Simulation summary

Task: estimate the HSE06 result for stannite CZGeSe.
Answer: calculated minimum direct band gap 0.88 eV and theoretical density 5.46 g/cm^3
In the lab, Cu2ZnGeSe4 (I-42m) shows a density of 5.52 g/cm³ (stannite, X-ray). In the lab, Cu2ZnGeSe4 (I-4) shows a band gap of 1.38 eV (powder, diffuse reflectance).

Task: estimate the HSE06 result for Ta3As2O10F (space group C2, no. 5).
Answer: calculated minimum direct band gap 4.64 eV

Task: estimate the HSE06 result for CsAuS3 (space group C2/m, no. 12).
Answer: calculated minimum direct band gap 2.32 eV

Task: estimate the HSE06 result for Tl2CaThTe4 (space group I-42m, no. 121).
Answer: calculated minimum direct band gap 1.10 eV

Q: What does r²SCAN+rVV10 give for NiFeOF3 (space group P2_1, no. 4)?
A: The calculated minimum direct band gap is 1.77 eV.

Task: estimate the HSE06 result for BaPN2I (space group C222_1, no. 20).
Answer: calculated minimum direct band gap 3.31 eV

Task: estimate the HSE06 result for AcTeBr (space group P4/nmm).
Answer: calculated minimum direct band gap 1.46 eV

Q: What does PBE give for CsBe2F5 (space group P321, no. 150)?
A: The calculated minimum direct band gap is 7.01 eV.

Q: What does r²SCAN+D4 give for OH2SeCl4 (space group P1, no. 1)?
A: The calculated minimum direct band gap is 2.76 eV.

Task: estimate the HSE06 result for K2BaS2 (space group P-3m1, no. 164).
Answer: calculated minimum direct band gap 3.77 eV

Task: estimate the r²SCAN+rVV10 result for Ca3YSb3 (space group C2, no. 5).
Answer: calculated minimum direct band gap 0.79 eV

Q: What does PBE give for Tl3BS3 (space group P2_1/m, no. 11)?
A: The calculated minimum direct band gap is 1.54 eV.

Task: estimate the HSE06 result for CaHSI (space group P63mc).
Answer: calculated minimum direct band gap 5.10 eV

Task: estimate the r²SCAN0 result for RbTlSr2F6 (space group Fm-3m).
Answer: calculated minimum direct band gap 7.82 eV, theoretical density 4.62 g/cm^3 and formation energy ΔEcp relative to the most competing phases 117 meV/atom

Task: estimate the HSE06 result for 2H delafossite YCuO2.
Answer: calculated minimum direct band gap 4.06 eV

Task: estimate the HSE06 result for NaZn4As3 (space group R-3m, no. 166).
Answer: calculated minimum direct band gap 0.79 eV

Q: What does HSE06 give for Ba4O2TeSe (space group P4mm, no. 99)?
A: The calculated minimum direct band gap is 2.75 eV.

Q: What does r2SCAN give for europium orthoniobate (space group R-3m, no. 166)?
A: The calculated minimum direct band gap is 0.59 eV.
In experiments on EuNbO4 (monoclinic fergusonite, C2/c), the band gap is 4.73 eV (powder, UV-vis diffuse reflectance).

Task: estimate the r2SCAN result for Sr6Ac2O9 (space group P-31m, no. 162).
Answer: calculated minimum direct band gap 4.08 eV

Q: What does HSEsol give for ordered Mg0.75Zn0.25Se (space group I-42m, no. 121)?
A: The calculated minimum direct band gap is 3.23 eV, the theoretical density is 3.78 g/cm^3 and the formation energy ΔEcp relative to the most competing phases is 32 meV/atom.

Task: estimate the HSE06 result for CaWO4 (space group I41/a).
Answer: calculated minimum direct band gap 5.83 eV, theoretical density 6.05 g/cm^3 and formation energy ΔEcp relative to the most competing phases -115 meV/atom
When it is measured, the density is 6.06 g/cm³ (scheelite, 298 K).

Task: estimate the HSE06 result for silver monochloride (space group R3m, no. 160).
Answer: calculated minimum direct band gap 1.31 eV
As measured, AgCl (Fm-3m) has a smallest direct gap of 5.15 eV.

Task: estimate the HSE06 result for Tl4Ba3Se5 (space group R-3m, no. 166).
Answer: calculated minimum direct band gap 2.20 eV

Task: estimate the r²SCANh result for trilithium heptaphosphide (space group P2_12_12_1, no. 19).
Answer: calculated minimum direct band gap 2.75 eV, theoretical density 2.01 g/cm^3 and formation energy ΔEcp relative to the most competing phases 4 meV/atom

Task: estimate the HSE06 result for Ca2NBr (space group R-3m).
Answer: calculated minimum direct band gap 3.60 eV, theoretical density 3.54 g/cm^3 and formation energy ΔEcp relative to the most competing phases -112 meV/atom

Task: estimate the r²SCANh result for dithallium oxide (space group R-3m, no. 166).
Answer: calculated minimum direct band gap 1.18 eV, calculated electronic band gap Eg with SOC included 1.06 eV, theoretical density 9.79 g/cm^3 and formation energy ΔEcp relative to the most competing phases -94 meV/atom
When Tl2O (R-3m) is measured, the density is 10.36 g/cm³ (rhombohedral).

Task: estimate the r2SCAN result for scotlandite (lead sulphite).
Answer: calculated minimum direct band gap 3.75 eV

Q: What does r2SCAN give for Zn2AuGaO4 (space group R3m)?
A: The calculated minimum direct band gap is 1.11 eV.

Q: What does HSEsol give for CsK2Zn3As3 (space group P-62m, no. 189)?
A: The calculated minimum direct band gap is 1.10 eV, the theoretical density is 4.25 g/cm^3 and the formation energy ΔEcp relative to the most competing phases is 20 meV/atom.

Q: What does HSE06 give for Li2Hf4O9 (space group C2/m, no. 12)?
A: The calculated minimum direct band gap is 4.52 eV, the theoretical density is 9.06 g/cm^3 and the formation energy ΔEcp relative to the most competing phases is 147 meV/atom.

Q: What does HSE06 give for KLi2CuS2 (space group I4mm, no. 107)?
A: The calculated minimum direct band gap is 4.28 eV.

Q: What does HSE06 give for LaCmO3 (space group P3m1, no. 156)?
A: The calculated minimum direct band gap is 5.13 eV.